{"compound": "K3B6O10Cl", "space_group": "R3m", "system": "on the r2SCAN structure", "method": "HISS", "calculated Eg [eV]": 7.7}
{"compound": "TiOCl", "space_group": "Pmmn, orthorhombic", "method": "optB86b-vdW", "calculated Eg [eV]": 0.0, "experiment": "optical gap 2.0 eV (at an unstated temperature, by optical spectroscopy)"}
{"compound": "chalcopyrite CdSnP2", "space_group": "I-42d", "system": "on the r2SCAN+rVV10 structure", "method": "DD-r²SCANH with spin-orbit coupling", "calculated Eg [eV]": 1.3, "experiment": "band gap 1.16 eV (chalcopyrite)"}
{"compound": "NH6AsO4", "space_group": "I-42d, tetragonal", "method": "revPBE+D3", "electronic part of the relative permittivity (εel)": 2.58}
{"compound": "Ag", "method": "r²SCAN, Reuss's bound at 300 K", "bulk modulus B [GPa]": 93, "experiment": "bulk modulus 105 GPa (adiabatic)"}
{"compound": "B20 PtAl", "space_group": "P213", "method": "r²SCAN", "average volume per atom [Å^3/atom]": 15}
{"compound": "Y3Sc2Al3O12", "space_group": "Ia-3d", "system": "on the r2SCAN structure", "method": "an optimally tuned hybrid with spin-orbit coupling", "calculated Eg (direct) [eV]": 7.27, "experiment": "band gap 6.0 eV (garnet, 298 K)"}
{"compound": "chalcopyrite CuGaS2", "method": "r²SCANh", "static relative permittivity": 9, "experiment": "static permittivity 7.6"}
{"compound": "scheelite-type PbWO4", "method": "PBE0", "calculated Eg [eV]": 5.3, "experiment": "band gap 3.9 eV (scheelite)"}
{"compound": "Mn5Si3-type Zr5Si3", "method": "MACE-MPA-0 (a learned potential that was trained on PBE), at its own relaxed structure and not DFT's", "average volume per atom [Å^3/atom]": 19, "experiment": "volume 18.71 Å³/atom (diffraction)"}
{"compound": "Tl2Hg3Se4", "space_group": "C2/c, monoclinic", "method": "revPBE+D3", "unit cell dimension a [Å]": 11.856, "lattice parameter b [Å]": 7.034, "cell parameter along the c axis [Å]": 13.090, "lattice angle β [degrees]": 116.52}
{"compound": "perovskite KCuF3", "space_group": "I4/mcm, tetragonal", "method": "PBE+D3", "remark": "without LO-TO splitting", "highest optical phonon frequency at Γ [cm⁻¹]": 459}
{"compound": "rock-salt SrS", "space_group": "Fm-3m, cubic", "system": "structure from r2SCAN with the rVV10 vdW correction", "method": "HSE06 with spin-orbit coupling", "calculated Eg (direct) [eV]": 3.91, "experiment": "smallest direct gap 4.83 eV (NaCl type, single crystal, 2 K, direct gap at X point)"}
{"compound": "Nd3Te4", "space_group": "I-43d, cubic", "method": "r²SCAN+rVV10, corrected for spin-orbit coupling", "E_f [eV/atom]": -1.7}
{"compound": "cubic SrTiO3", "space_group": "Pm-3m", "method": "r²SCAN+D4", "average volume per atom [Å^3/atom]": 12, "experiment": "volume 11.85 Å³/atom (diffraction)"}
{"compound": "monoclinic CuF2", "method": "PBE+D3", "spin magnetic moment of Cu [μ_B]": 0.62, "experiment": "ordered moment 0.75 μB (monoclinic distorted rutile, for Cu, neutron powder diffraction)"}
{"compound": "hexagonal LaBr3", "method": "optB88-vdW", "average volume per atom [Å^3/atom]": 31, "experiment": "volume 30.98 Å³/atom (diffraction)"}
{"compound": "olivine LiNiPO4", "method": "AM05", "spin magnetic moment of Ni [μ_B]": 1.50, "experiment": "ordered moment 2.2 μB (for Ni, give or take 0.2, at 5 K, by neutron diffraction, on a single crystal)"}
{"compound": "YAG (Y3Al5O12)", "space_group": "Ia-3d, cubic", "method": "SCAN", "rigidity modulus μ of the isotropic aggregate [GPa]": 114, "polycrystalline Young's modulus E [GPa]": 286, "isotropic Poisson's ratio": 0.248, "elastic stiffness constant C11 [GPa]": 340, "elastic stiffness constant C12 [GPa]": 113, "elastic stiffness constant C13 [GPa]": 113, "experiment": "shear modulus 113 GPa, Young's modulus 282 GPa (garnet, single crystal), Poisson's ratio 0.24, C11 333 GPa (cubic), C12 110.7 GPa (ultrasonic velocities)"}
{"compound": "monoclinic HfO2", "system": "based on the r2SCAN crystal structure", "method": "HLE17", "calculated Eg [eV]": 4.5, "experiment": "band gap 6.0 eV (monoclinic, approximate)"}
{"compound": "1T-GeI2", "system": "structure from r2SCAN with the rVV10 vdW correction", "method": "PBE0", "calculated Eg (direct) [eV]": 3.25, "experiment": "band gap 2.59 eV (optical measurement)"}
{"compound": "tetragonal BaC2", "method": "vdW-DF-cx", "average volume per atom [Å^3/atom]": 22}
{"compound": "Zn2MoO4(TeO3)", "space_group": "P21, monoclinic", "method": "HSE06+D3", "remark": "D3 may have made this false", "E_f [eV/atom]": -1.6}
{"compound": "cubic diamond (C)", "method": "vdW-DF2", "unit cell dimension a [Å]": 3.604, "experiment": "a = 3.567 Å (diamond, natural diamond)"}